First-principles data

Compound  Space group  System  Method  Remark  Result  experiment
RbMgZnBO₃Br₂  #146  -  LDA+U  -  direction-averaged hole mass m_h (harmonic mean) 1.841 m₀  -
CMo₂  #164  -  r2SCAN  -  volume per atom 12.5 Å³ per atom  -
P₂O₃  #160  -  rev-vdW-DF2  -  volume per atom 16.8 Å³ per atom  P2O3 (P21/m): volume 16.60 Å³/atom (diffraction)
Zn3AsI3  Pm  -  DD-r²SCANH  -  calculated smallest valence-to-conduction band gap at the same k-point 3.045 eV  -
ordered Cd₀.₂₅Hg₀.₂₅Zn₀.₅S  #111  -  evGW0@r²SCAN  -  calculated energy gap 2.04 eV  -
chalcopyrite Ga₀.₅Al₀.₅N  -  (001) plane strained biaxially by -0.75%  PBEsol  without LO-TO splitting  ω_max(Γ) 720 cm^-1  -
LaFBr₂  #194  -  CAM-B3LYP  -  calculated energy gap 8.07 eV  -
RbTlCuAuI₄  #5  -0.5% [100] uniaxial strain  HSE06  doubtful: the k-points may have missed a band edge, or a crossing of bands  calculated smallest valence-to-conduction band gap at the same k-point 3.816 eV  -